Simulation summary

[PBEsol] strontium hydride fluoride (F-43m, no. 216), with the lattice vectors of BaHF (remark: without LO-TO splitting): highest zone-center phonon = 634 cm⁻¹
[CHGNet 0.3.0 (machine-learned potential)] Cd₂AsCl (P3m1, no. 156), (0001)-plane biaxial strain: -2.4% (remark: without LO-TO splitting): highest zone-center phonon = 152 cm⁻¹
[PET-MAD-S 1.6+D3(BJ) (machine-learned potential)] In₄PAs₂Sb (Cm, no. 8) (remark: without LO-TO splitting): highest zone-center phonon = 306 cm⁻¹
[PET-OMAD-S+D3(BJ) (machine-learned potential)] KCsTe (F-43m, no. 216) (remark: without LO-TO splitting): highest zone-center phonon = 96 cm⁻¹
[PBEsol] Zn₂Ni₂PAs (P4mm, no. 99) (remark: without LO-TO splitting): highest zone-center phonon = 277 cm⁻¹
[PET-OMAD-S (machine-learned potential)] Ga₄NP₃ (P-4m2, no. 115) (remark: without LO-TO splitting): highest zone-center phonon = 472 cm⁻¹
[PBEsol] SnGeO4 (Cmmm) (remark: without LO-TO splitting): highest zone-center phonon = 774 cm⁻¹
[SevenNet-0+D3(BJ) (machine-learned potential)] Ta₂KLiO₆ (R3, no. 146) (remark: without LO-TO splitting): highest zone-center phonon = 932 cm⁻¹
[MEAM (force field)] Ni₃Co₄Fe (P3m1, no. 156) (remark: without LO-TO splitting): highest zone-center phonon = 302 cm⁻¹
[r²SCAN] Be₃BaO₄ (P-62c, no. 190) (remark: without LO-TO splitting): highest zone-center phonon = 959 cm⁻¹
[r²SCAN] VCo2Al (Fm-3m) (remark: without LO-TO splitting): highest zone-center phonon = 364 cm⁻¹
[r²SCAN] indium phosphide (remark: without LO-TO splitting): highest zone-center phonon = 296 cm⁻¹; vs measured: highest zone-centre phonon 308.2 cm⁻¹ (zincblende, 4.2 K, quoted from earlier work)
[r²SCAN+rVV10] O1-NiO2 (P-3m1) (remark: without LO-TO splitting): highest zone-center phonon = 682 cm⁻¹
[r²SCAN] 2H-silicon (remark: without LO-TO splitting): highest zone-center phonon = 514 cm⁻¹; vs measured: highest zone-centre phonon 516 cm⁻¹ (4-layer polytype, powder, Raman at room temperature)
[revPBE] wurtzite AlN (P63mc) (remark: without LO-TO splitting): highest zone-center phonon = 702 cm⁻¹; vs measured: AlN (F-43m): highest zone-centre phonon 646 cm⁻¹ (film, infrared spectroscopic ellipsometry)
[PBEsol] HZO (I-4m2, no. 119), [110], [001] shear strain component = +4.5% (remark: without LO-TO splitting): highest zone-center phonon = 628 cm⁻¹
[SevenNet-l3i5 (machine-learned potential)] Si₃CO₈ (Cmmm, no. 65) (remark: doubtful: it relaxed to a cell whose proportions differ from the given one's by over 8%; without LO-TO splitting): highest zone-center phonon = 998 cm⁻¹
[PET-OMat-S (machine-learned potential)] delta-AuSn (P63/mmc), +3% shear strain between [0001] and [11-20] (remark: without LO-TO splitting): highest zone-center phonon = 153 cm⁻¹
[PET-OMAD-S (machine-learned potential)] GaIn₃Sb₄ (P3m1, no. 156) (remark: without LO-TO splitting): highest zone-center phonon = 197 cm⁻¹
[PBE] Al₆CuPt₂ (I4/mmm, no. 139) (remark: without LO-TO splitting): highest zone-center phonon = 302 cm⁻¹
[r²SCAN] rock-salt lanthanum monosulfide (remark: without LO-TO splitting): highest zone-center phonon = 258 cm⁻¹
[PET-OMAD-S (machine-learned potential)] WTiO₅ (Amm2, no. 38) (remark: without LO-TO splitting): highest zone-center phonon = 838 cm⁻¹
[PET-OMAD-S (machine-learned potential)] MoNbN₂ (P-3m1, no. 164) (remark: without LO-TO splitting): highest zone-center phonon = 587 cm⁻¹
[PBE] silicon carbide (P6₃/mmc, no. 194), uniaxial strain ε = -2% along [11-20] (remark: without LO-TO splitting): highest zone-center phonon = 766 cm⁻¹; vs measured: unstrained SiC (3-layer polytype, F-43m): highest zone-centre phonon 795 cm⁻¹ (Raman)
[MACE-MPA-0 (machine-learned potential)] Ga₂Fe₃Mn₃C₂ (P-4m2, no. 115) (remark: without LO-TO splitting): highest zone-center phonon = 630 cm⁻¹
[PET-MAD-S 1.6 (machine-learned potential)] ZrHfC₂ (P4/mmm, no. 123), uniaxial strain ε = -2.4% along [001] (remark: without LO-TO splitting): highest zone-center phonon = 582 cm⁻¹
[GFN1-xTB (tight binding)] α-titanium (P6₃/mmc, no. 194), (0001)-plane biaxial strain: +0.8% (remark: without LO-TO splitting): highest zone-center phonon = 306 cm⁻¹
[LDA] 1T-titanium disulfide, (0001)-plane biaxial strain: +2% (remark: without LO-TO splitting): highest zone-center phonon = 373 cm⁻¹
[PBE] Cd₂SSe (P3m1, no. 156), (0001)-plane biaxial strain: -1.2% (remark: without LO-TO splitting): highest zone-center phonon = 252 cm⁻¹
[PBEsol] Zn₂CaN₂ (P-3m1, no. 164) (remark: without LO-TO splitting): highest zone-center phonon = 451 cm⁻¹
[r²SCAN] HgLa (Pm-3m, no. 221), with the lattice vectors of LaZn (remark: without LO-TO splitting): highest zone-center phonon = 103 cm⁻¹
[PBEsol] GaMnPt₂ (Fm-3m, no. 225) (remark: without LO-TO splitting): highest zone-center phonon = 218 cm⁻¹